Formula  Space group  Case  Method  Remark  Result  lab value
Ag2AlGaO4  C2/m  -  vdW-DF2  doubtful  hole effective mass (harmonic mean over directions) 2.191 m0  -
SiH3F  P21/c  -  HSE06+D3  doubtful  hole effective mass (harmonic mean over directions) 2.756 m0  -
COSe  R3m  -  r²SCAN+D3(BJ)  -  hole effective mass (harmonic mean over directions) 2.335 m0  -
Sn4H8N2S2  C2/c  -  r²SCAN+rVV10+SOC  -  hole effective mass (harmonic mean over directions) 2.442 m0  -
Ca5BiPO2  Cm  -  r2SCAN meta-GGA  doubtful  hole effective mass (harmonic mean over directions) 0.591 m0  -
C3H6MoN2O6  P21/m  at 1.5 GPa  r²SCAN+rVV10  doubtful  hole effective mass (harmonic mean over directions) 5.028 m0  -
Ag2ZnSiSSe3  Cm  -2.4% biaxial strain in the (001) plane  r2SCAN meta-GGA  doubtful  hole effective mass (harmonic mean over directions) 0.585 m0  -
beta-FeSi2  -  -  WC  -  hole effective mass (harmonic mean over directions) 0.247 m0  hole mass 0.9 m_e (multi-band fit to Udono's measured conductivity)
Na3SbO4  I-43m  -  DFT (PBEsol)  -  hole effective mass (harmonic mean over directions) 2.220 m0  -
InAl5P2As4  P3m1  -0.5% biaxial strain in the (0001) plane  r²SCAN+D3(BJ)  -  hole effective mass (harmonic mean over directions) 0.310 m0; median of the energy distribution of optical transitions 4.881 eV  -
LuBiC3N6  R3  +1% biaxial strain in the (0001) plane  r2SCAN meta-GGA  doubtful  hole effective mass (harmonic mean over directions) 1.901 m0  -
SrPdO3  P63/mmc  on the lattice of BaPdO3  r2SCAN meta-GGA  -  hole effective mass (harmonic mean over directions) 2.293 m0  -
Sr3Mg2Cu2As4  P-3m1  -  r²SCAN+rVV10  -  hole effective mass (harmonic mean over directions) 0.158 m0  -
Al7P6Sb  Cm  -0.75% uniaxial strain along [010]  DFT (PBEsol)  -  hole effective mass (harmonic mean over directions) 0.338 m0; strain energy 0.458 meV per atom; tension-positive uniaxial stress -0.878 GPa  -
α-BeCl2  Ibam  -  r²SCAN+D3(BJ)  doubtful  hole effective mass (harmonic mean over directions) 2.864 m0  -
C6H6BrN  P21/m  at 1.5 GPa  MS1  doubtful  hole effective mass (harmonic mean over directions) 4.370 m0  -
Na3AsSe3  R3c  -  r2SCAN meta-GGA  -  hole effective mass (harmonic mean over directions) 1.265 m0  -
CaTiO3  P4/mbm  -  DFT-LDA  -  hole effective mass (harmonic mean over directions) 1.089 m0  -
CsPbIBr2  Cmc21  -  DFT (PBEsol)  doubtful  hole effective mass (harmonic mean over directions) 0.716 m0  -
C2As2F12N2Te4  P21/c  at 4 GPa  rVV10  doubtful  hole effective mass (harmonic mean over directions) 1.619 m0  -
C7H8S  P21  at 2 GPa  rMS-RPBEl  -  hole effective mass (harmonic mean over directions) 8.932 m0  -
C7H5Br2NO2  P-1  -  r²SCAN+rVV10  -  hole effective mass (harmonic mean over directions) 2.602 m0  -
HgAlBSnO6  R3  -  DFT (PBEsol)  doubtful  hole effective mass (harmonic mean over directions) 1.817 m0  -
KAgC2N2  R-3m  -  TASK  -  hole effective mass (harmonic mean over directions) 4.386 m0  -
α-O  -  -4.5% biaxial strain in the (100) plane, other dimensions held  HSE06+D3(BJ)  doubtful: the cells may differ in a second way, such as a distortion that only some of them made, so their differences needn't come from the stated change  hole effective mass (harmonic mean over directions) 3.338 m0  -
Na2ZnSiTe4  I-4  -  DFT (PBEsol)  doubtful: it relaxed to a cell whose proportions differ from the given one's by over 8%  hole effective mass (harmonic mean over directions) 0.387 m0  -
ZnS  P3m1  -  DFT (PBEsol)  -  hole effective mass (harmonic mean over directions) 0.376 m0  ZnS (phase not stated): hole mass 0.59 m_e
LiScSn2O6  R3  -  vdW-DF  doubtful  hole effective mass (harmonic mean over directions) 5.271 m0  -
C3H8ClNO4  P21/c  -  PBEsol+D3(BJ)  doubtful  hole effective mass (harmonic mean over directions) 6.237 m0  -
C10H6Se2  P-1  at 0.5 GPa  r²SCAN+D3(BJ)  -  hole effective mass (harmonic mean over directions) 1.860 m0  -
cubic PbHfO3  Pm-3m  -  MS2  -  hole effective mass (harmonic mean over directions) 0.460 m0  -
CS14  R-3m  at 6 GPa  r²SCAN+D3(BJ)  -  hole effective mass (harmonic mean over directions) 1.599 m0  -